* SnTiO4 [Cmmm]: HSE06 hybrid DFT calculated E_gap 3.43 eV
* LiKO [P4/nmm]: optB86b-vdW cell volume per atom 13.0 Å³/atom
* SnO, doped with 10^19.7 cm⁻³ K, grown at 250 °C with anion share 1: VASP (PBEsol with hybrid band edges) decimal logarithm of the hole number density per cubic centimetre 19.61, log10 of the compensating charge density in cm⁻³ 15.23
* AlSr2H4I3 [P21]: PBEsol ΔSCF, scaled to measurement position of the lowest-energy 4f-5d absorption band of trivalent cerium 2.95 eV, photon energy of Ce(III) 5d-4f luminescence 2.51 eV
* Mn3ReSb2 [P-4m2]: r2SCAN meta-GGA cell volume per atom 18.0 Å³/atom
* HfO2: monoclinic HfO2 with 1 F and 2 H added, in charge state +1, structure b81dc5: r2SCAN meta-GGA energy change from the start -0.71 eV
* IrTa [P4/mmm]: DFT (PBE) E_f -0.60 eV atom⁻¹
* full-Heusler SnPd2Y: r2SCAN+rVV10 total magnetic moment per atom 0.00 μB per atom
* Be4P6N12Te [I-43m]: r2SCAN meta-GGA G 112 GPa, Young's modulus E 274 GPa
* antiperovskite PbBa3N, (110) slab: r2SCAN+rVV10 E_vac − EF 2.01 eV
* Al12Hf4H [Cmmm], non-spin-polarized: r2SCAN meta-GGA cell volume per atom 16.0 Å³/atom
* Cu2RbSi [R-3m]: r2SCAN+rVV10 calculated density 4.45 g/cc, energy above the convex hull of competing phases 46 meV/atom, E_coh 3.52 eV atom⁻¹, Fermi-level density of states 0.41 per eV per atom